Computed values

With r²SCAN, we obtain for N3 Nb1 Ta2 (P-6) (-1.5% biaxial strain in the (0001) plane) an a-axis length of 5.137 Å, a c-axis lattice parameter of 2.937 Å, a volumetric mass density of 12.29 g cm⁻³, a mean distance to the closest neighbouring atom of 2.064 Å, a shortest N–neighbor distance in the first coordination shell of 2.017 Å and a maximum first-shell bond length around nitrogen of 2.167 Å.

With HSE06+D3, we obtain for C18H24N2O4 (P-1) (remark: doubtful: two programs disagree under rVV10) an a-axis length of 5.079 Å. Experiment gives it a = 5.226, b = 6.893, c = 12.162 Å (single crystal, 93 K, single-crystal X-ray diffraction, on the paper's own axes).

With GGA-PBEsol, we obtain for Au1 Fe4 Mo1 (F-43m) (remark: doubtful) an a-axis length of 6.646 Å, a volumetric mass density of 11.68 g cm⁻³, a mean distance to the closest neighbouring atom of 2.483 Å, a shortest Au–neighbor distance in the first coordination shell of 2.756 Å and a maximum first-shell bond length around gold of 2.878 Å.

Calculations on Ni2 Sc7 Te2 (Imm2) (-1.5% uniaxial strain along [100]) with r²SCAN yield an a-axis length of 3.616 Å, a lattice constant b of 14.40 Å, a c-axis lattice parameter of 9.044 Å, a volumetric mass density of 4.846 g cm⁻³, a mean distance to the closest neighbouring atom of 2.705 Å and a shortest Ni–neighbor distance in the first coordination shell of 2.586 Å.

With r²SCAN, we obtain for CoAgCu3 (R3m) an a-axis length of 2.616 Å, a c-axis lattice parameter of 32.18 Å, a volumetric mass density of 9.339 g cm⁻³, a mean distance to the closest neighbouring atom of 2.544 Å, a shortest Co–neighbor distance in the first coordination shell of 2.529 Å and a maximum first-shell bond length around cobalt of 2.616 Å.

With r²SCAN, we obtain for Ni3 Pt4 W2 (C2/m) (-2.4% uniaxial strain along [100]) an a-axis length of 8.405 Å, a lattice constant b of 3.832 Å, a c-axis lattice parameter of 7.987 Å, a volumetric mass density of 17.97 g cm⁻³, a mean distance to the closest neighbouring atom of 2.583 Å and a shortest Pt–neighbor distance in the first coordination shell of 2.560 Å.

Calculations on Cr1 Pt12 Zn3 (P4/mmm) with GGA-PBEsol yield an a-axis length of 3.869 Å, a c-axis lattice parameter of 15.47 Å, a volumetric mass density of 18.56 g cm⁻³ and a mean distance to the closest neighbouring atom of 2.717 Å.

With r²SCAN+rVV10, we obtain for Hf1 Nb1 S3 Te1 (P3m1) (-1.5% uniaxial strain along [1-100]) an a-axis length of 3.534 Å, a c-axis lattice parameter of 12.33 Å, a volumetric mass density of 6.109 g cm⁻³, a mean distance to the closest neighbouring atom of 2.554 Å, a shortest Hf–neighbor distance in the first coordination shell of 2.482 Å and a maximum first-shell bond length around hafnium of 2.484 Å.

Calculations on Ge3 Hf5 (P63/mcm) (-1% biaxial strain in the (0001) plane) with r²SCAN yield an a-axis length of 7.864 Å, a c-axis lattice parameter of 5.549 Å, a volumetric mass density of 12.41 g cm⁻³, a mean distance to the closest neighbouring atom of 2.714 Å, a shortest Ge–neighbor distance in the first coordination shell of 2.693 Å and a maximum first-shell bond length around germanium of 3.270 Å. As measured, unstrained Ge3 Hf5 (P63/mcm) has a = 7.865 Å (polycrystal, powder X-ray diffraction).

With r²SCAN, we obtain for Si3 Sn4 (R3m) (+2% biaxial strain in the (0001) plane) an a-axis length of 4.386 Å, a c-axis lattice parameter of 73.60 Å, a volumetric mass density of 4.544 g cm⁻³, a mean distance to the closest neighbouring atom of 2.610 Å, a shortest Sn–neighbor distance in the first coordination shell of 2.603 Å and a maximum first-shell bond length around tin of 2.836 Å.

Calculations on Be1 Hg4 Te5 (I-4) (+2.4% biaxial strain in the (001) plane) with r²SCAN yield an a-axis length of 10.31 Å, a c-axis lattice parameter of 6.204 Å, a volumetric mass density of 7.304 g cm⁻³, a mean distance to the closest neighbouring atom of 2.667 Å, a shortest Te–neighbor distance in the first coordination shell of 2.488 Å and a maximum first-shell bond length around tellurium of 2.848 Å.

With GGA-PBEsol, we obtain for Co4 Mn2 Pt3 (C2/m) (-3.6% biaxial strain in the (001) plane) an a-axis length of 10.65 Å, a lattice constant b of 3.516 Å, a c-axis lattice parameter of 6.055 Å, a volumetric mass density of 14.26 g cm⁻³, a mean distance to the closest neighbouring atom of 2.435 Å and a shortest Pt–neighbor distance in the first coordination shell of 2.521 Å.

With r²SCAN, we obtain for Al3 As7 B2 In2 (R3m) an a-axis length of 3.936 Å, a c-axis lattice parameter of 68.42 Å, a volumetric mass density of 4.648 g cm⁻³ and a mean distance to the closest neighbouring atom of 2.330 Å.

With HSE06+D3, we obtain for Al1 Ga1 S2 Se1 (Cmc21) (+1.6% biaxial strain in the (010) plane) an a-axis length of 3.721 Å, a lattice constant b of 19.01 Å, a c-axis lattice parameter of 6.015 Å, a volumetric mass density of 3.743 g cm⁻³, a mean distance to the closest neighbouring atom of 2.316 Å and a shortest Ga–neighbor distance in the first coordination shell of 2.237 Å.

With r²SCAN, we obtain for Sn2Pb3Si3 (Amm2) (-1.5% biaxial strain in the (001) plane) an a-axis length of 4.312 Å, a lattice constant b of 8.818 Å, a c-axis lattice parameter of 12.94 Å, a volumetric mass density of 6.365 g cm⁻³, a mean distance to the closest neighbouring atom of 2.669 Å and a shortest Pb–neighbor distance in the first coordination shell of 2.642 Å.

Calculations on Cu4 Sn2 Sr1 (I4/mcm) with r²SCAN yield an a-axis length of 8.184 Å, a c-axis lattice parameter of 7.737 Å, a volumetric mass density of 7.424 g cm⁻³, a mean distance to the closest neighbouring atom of 2.642 Å, a shortest Sn–neighbor distance in the first coordination shell of 2.650 Å and a maximum first-shell bond length around tin of 2.734 Å. In the lab, Cu4 Sn2 Sr1 (I4/mcm) shows a = 8.176, c = 7.799 Å (single crystal, diffraction).